DFT results

* BaB$_{2}$GeO$_{6}$ (space group R$\bar{3}$, #148), -1.5% axial strain in the [0001] direction: r²SCAN volume 11.6 Å³/atom
* intermetallic Cu$_{5}$Ag$_{3}$ (space group Amm2, #38): MACE-MPA-0 (machine-learned potential) volume 14.4 Å³/atom
* CrB4 (space group Immm), -1.6% biaxial strain in the (001) plane: r2SCAN+rVV10 volume 7.1 Å³/atom; vs measured: unstrained CrB4 (Immm): volume 7.45 Å³/atom (diffraction)
* intermetallic CaYIr$_{2}$ (space group P4/mmm, #123): SG4 volume 19.2 Å³/atom
* ordered Mg$_{0.5}$Zn$_{0.5}$S$_{0.75}$Te$_{0.25}$ (space group Amm2, #38), -1.2% axial strain in the [010] direction: MACE-MPA-0 (machine-learned potential) volume 24.0 Å³/atom
* Sr$_{3}$InO (strontium indium oxide) (space group Pm$\bar{3}$m, #221): PBEsol volume 27.2 Å³/atom
* MgZn5Te2Se4 (space group Cm): r²SCAN volume 25.3 Å³/atom
* intermetallic SrCuAl$_{3}$ (space group Fmm2, #42): PBEsol volume 19.8 Å³/atom
* Sr$_{2}$In$_{2}$O$_{5}$ (strontium indium oxide) (space group P4/mmm, #123): AM05 volume 15.5 Å³/atom; vs measured: Sr2In2O5 (Ima2): volume 15.46 Å³/atom (diffraction)
* VCrPt4 (space group Pmmm), +1.5% uniaxial strain along [010]: HSE06 (remark: doubtful: the cells may be in different spin or electronic states, so their differences needn't come from the stated change) volume 15.0 Å³/atom
* intermetallic FeCo$_{4}$Ga$_{3}$ (space group P4/mmm, #123): HSE12s (remark: doubtful) volume 13.6 Å³/atom
* Cu$_{3}$O (copper oxide) (space group P6$_{3}$22, #182): SG4 volume 11.0 Å³/atom
* Sb2SeSTe (space group Cc): PBEsol volume 28.9 Å³/atom
* RbK2InCl4 (space group P2/m), +1.5% biaxial strain in the (001) plane: LDA volume 30.0 Å³/atom
* intermetallic MgScIrNi (space group F$\bar{4}$3m, #216): mBEEF volume 15.1 Å³/atom
* Ag3BiTe4 (space group C2/m): PBEsol volume 26.4 Å³/atom
* ordered Li$_{2}$ZrSe$_{1.5}$S$_{1.5}$ (space group Cm, #8): PBEsol0+SOC volume 20.9 Å³/atom
* MoSi2-type Ti$_{2}$Pd, (100) biaxial strain, ε = -3%: PET-OMat-S (machine-learned potential) volume 15.8 Å³/atom; vs measured: unstrained Ti2Pd (I4/mmm): volume 16.00 Å³/atom (diffraction)
* Cd$_{6}$TeSe$_{5}$ (space group P31m, #157): TM volume 29.4 Å³/atom
* intermetallic BaCdAu$_{2}$Zn (space group F222, #22): r²SCAN volume 24.4 Å³/atom
* manganese disulfide (space group R$\bar{3}$m, #166): rVV10 volume 19.9 Å³/atom; vs measured: MnS2 (Pa-3): volume 18.76 Å³/atom (diffraction)
* cadmium selenide (space group P4$_{2}$/mnm, #136): r²SCAN volume 30.3 Å³/atom; vs measured: CdSe (P63mc): volume 28.05 Å³/atom (diffraction)
* L10 AgPd (space group P4/mmm, #123), 1:1 superlattice: r2SCAN+rVV10 volume 15.7 Å³/atom
* HfZrPd2Cu2Al2 (space group P-4m2): WC volume 15.5 Å³/atom
* RbLiCl2 (space group P4/nmm): PBEsol volume 25.3 Å³/atom
* InMnGaF$_{6}$ (indium manganese gallium fluoride) (space group P312, #149), (0001) biaxial strain, ε = -1.5%: r²SCAN volume 16.3 Å³/atom
* HgIn$_{4}$Sb$_{4}$S (space group R3m, #160), +2% axial strain in the [1$\bar{1}$00] direction: CHGNet 0.3.0 (machine-learned potential) volume 34.3 Å³/atom
* germanium antimonide (space group Fm$\bar{3}$m, #225): LAK volume 25.6 Å³/atom
* Pb$_{2}$Nb$_{2}$O$_{7}$ (lead niobium oxide) (space group Cmc2$_{1}$, #36): HSE06 volume 14.3 Å³/atom
* HfTiNbCu (space group P4mm): SevenNet-l3i5 (machine-learned potential) (remark: doubtful: it relaxed to a cell whose proportions differ from the given one's by over 8%) volume 17.3 Å³/atom
* SrMg2H6 (space group P4/mmm), at 4 GPa: MS2 volume 11.7 Å³/atom
* HgMg3Se3Te (space group P3m1): PET-OMat-S (machine-learned potential) volume 29.4 Å³/atom